Calculated properties

crystal & space group & system & method & remark & result & experiment \\
\hline
CoAuRuAl & Pmmm & P = 9 GPa & PBE & - & magnetic moment 0.57 μ_B/atom & - \\
CuSbCl$_{4}$ & P2/m & - & LDA & doubtful: it includes the strain energy of another functional's geometry & ΔH$_{f}$ -0.78 eV atom⁻¹ & - \\
TiTaAl$_{6}$ & Cmmm & -3% equibiaxial strain in (010) & rev-vdW-DF2 & - & calculated bandgap 0.00 eV & - \\
Ti$_{2}$CN & R$\bar{3}$m & - & rev-vdW-DF2 & - & atomic volume 9.8 A^3/atom & - \\
Sr$_{2}$CuWSe$_{6}$ & Fm$\bar{3}$m & - & RPBE & - & atomic volume 26.2 A^3/atom & - \\
Hf$_{2}$VN$_{3}$ & P$\bar{3}$m1 & -2.4% equibiaxial strain in (11$\bar{2}$0) & MACE-MPA-0 (machine-learned potential) & - & E$_{strain}$ 18.79 meV per atom; mean in-plane stress (negative in compression) -12.21 GPa & - \\
GdRu$_{2}$Ge$_{2}$ & I4/mmm & -1% equibiaxial strain in (001) & r2SCAN+rVV10 & - & magnetic moment 1.44 μ_B/atom & unstrained GdRu2Ge2 (I4/mmm): saturation moment per atom = 1.4 μB (in a saturating field, 2 K, vibrating-sample magnetometry) \\
TiSn$_{4}$S$_{9}$Se & P3m1 & - & r2SCAN & - & electron effective mass 0.83 m₀ & - \\
Hf$_{3}$TiO$_{8}$ & P$\bar{4}$3m & - & PBEsol & without LO-TO splitting & top zone-centre optical mode 730 cm-1 & - \\
barium vanadium sulfide & P6$_{3}$/mmc & +4.5% [0001]/[1$\bar{1}$00] shear strain & PBEsol & - & magnetic moment 0.14 μ_B/atom & - \\
HZO & I$\bar{4}$m2 & - & PBE & - & bulk modulus 179 GPa & - \\
InAl2P2As & Imm2 & - & PBE & doubtful: it includes the strain energy of another functional's geometry & ΔH$_{f}$ -0.46 eV atom⁻¹ & - \\